In4AlGa5As8Bi2 [C2] by r²SCAN => calculated band-gap energy 0.0 eV
cubic BaZrO3 by SevenNet-l3i5 (machine-learned potential) => average volume per atom 15 Å^3/atom [expt.: volume = 14.73 Å³/atom (diffraction)]
USiS [P4/nmm] by rVV10 => E_form -1.1 eV per atom
Co2Cu5Al [R-3m], uniaxial [0001] strain of -1.5% by GGA-PBEsol => average volume per atom 11 Å^3/atom
Ta3B4 [Immm] by PET-OMat-S (machine-learned potential) => average volume per atom 10 Å^3/atom [expt.: volume = 10.30 Å³/atom (diffraction)]
C10H4N4S4 [P2_1/c], at 2 gigapascals by r²SCAN+D3(BJ) => CBM effective mass 2.74 m_e
C4H5F3O3 [P-1] by r²SCAN+D4 => calculated direct gap E_g,dir 5.571 eV
Sc6Ru3Pd2 [Immm] by r²SCAN => DOS near E_F (about ±0.4 eV) 0.486 states/eV per atom, Voigt–Reuss–Hill shear modulus 43.48 GPa, Hill-averaged Young's modulus 116.5 GPa, Poisson's ratio from the Hill-averaged bulk and shear moduli 0.340, longitudinal wave velocity of the polycrystalline aggregate 5.215 km/s, isotropic aggregate V_S 2.570 km/s
C16H4Cl4N4 [P-1], +1% biaxial (010) strain at constant perpendicular cell length by GW (G0W0@HSE06) => calculated direct gap E_g,dir 3.405 eV
Zr4AsSe5 [C2/m] by LDA (remark: doubtful: it includes the strain energy of another functional's geometry) => E_form -1.4 eV per atom
C20H8Br2Mn2O8S2 [P-1] by LDA => CBM effective mass 3.21 m_e
A15 Ti3Ir, [001] axis strained by +2%, remaining dimensions unchanged by HSE06 => DOS near E_F (about ±0.2 eV) 0.796 states/eV per atom, total energy per atom referenced to zero strain 2.643 meV per atom, uniaxial stress (tension positive) 2.920 GPa
ZrTaGaC [P3m1] by GGA-PBEsol => DOS near E_F (about ±0.4 eV) 0.324 states/eV per atom
W2Pt4Ni3 [C2/m] by optB86b-vdW (remark: doubtful: it includes the strain energy of another functional's geometry) => E_form -0.3 eV per atom
MgZnSn2P4O16 [C2/m], +1.5% equibiaxial strain in (001) by MACE-MPA-0 (machine-learned potential) => total energy per atom referenced to zero strain 4.035 meV per atom, half-trace of the in-plane stress tensor (compression negative) 3.432 GPa
TiSnPtTe6 [Cm] by MACE-MPA-0 (machine-learned potential) => E_form -0.4 eV per atom
BiFeO3 [R3c] by HSE06 (remark: not the ground state) => magnetic moment per atom 1.0 μB per atom [expt.: BiFeO3 (perovskite): saturation moment per atom = 0.01 μB (in a saturating field, 5 K, weak ferromagnetism of canted antiferromagnet, epitaxial film, SQUID magnetometry)]
Cr2FeGaN [P4/mmm] by HSE06 (remark: doubtful) => average volume per atom 13 Å^3/atom
Zn2GaAl [C2/m], +2.4% equibiaxial strain in (001) by r²SCAN => half-trace of the in-plane stress tensor (compression negative) 1.160 GPa
In4AsPSb2 [I-4] by MACE-MPA-0 (machine-learned potential) => average volume per atom 32 Å^3/atom
Gd2Pd6In [P-3m1], uniaxial [0001] strain of -0.75% by HSE06 => magnetic moment per atom 1.6 μB per atom
Mn6FeGaO2 [Fm-3m] by PET-OMat-S (machine-learned potential) => average volume per atom 16 Å^3/atom
SnGe3SSe3 [I4mm] by BLYP => photon energy at which the absorption coefficient reaches 10 μm⁻¹ 1.276 eV, R at 589 nm 60.87 %, real refractive index (589 nm) 4.636, imaginary part of the refractive index at 589 nm 3.952, real refractive index (193 nm) 0.575, imaginary part of the refractive index at 193 nm 1.593
Fe8Hg [I4/mmm] by PET-OMat-S (machine-learned potential) => Voigt–Reuss–Hill shear modulus 56.03 GPa, Hill-averaged Young's modulus 147.4 GPa, C11 172.1 GPa, C12 119.4 GPa, C13 110.1 GPa, C33 174.3 GPa
Ga4AlAs2Sb3 [Imm2], -1% biaxial strain in the (100) plane by GGA-PBEsol => total energy per atom referenced to zero strain 2.194 meV per atom, half-trace of the in-plane stress tensor (compression negative) -1.263 GPa
C4H10F4SnS2 [P2_1/c] by rVV10 (remark: without LO-TO splitting) => top zone-centre optical mode 3094 cm⁻¹
BaZnAlGa2 [Imm2] by r²SCAN+SOC => DOS near E_F (about ±0.2 eV) 0.337 states/eV per atom
Hf2BiAs [R-3m] by AM05 (remark: without LO-TO splitting) => top zone-centre optical mode 250 cm⁻¹
Ta8Cd [I4/mmm] by r²SCAN => average volume per atom 18 Å^3/atom
La6As2P3Te [C2/m] by MACE-MPA-0 (machine-learned potential) => average volume per atom 29 Å^3/atom
Sn5Ge3Si2 [Imm2] by PET-MAD-S 1.6 (machine-learned potential) => average volume per atom 28 Å^3/atom
RuCoNi2Si8 [R-3m], at 9 gigapascals by r²SCAN => average volume per atom 13 Å^3/atom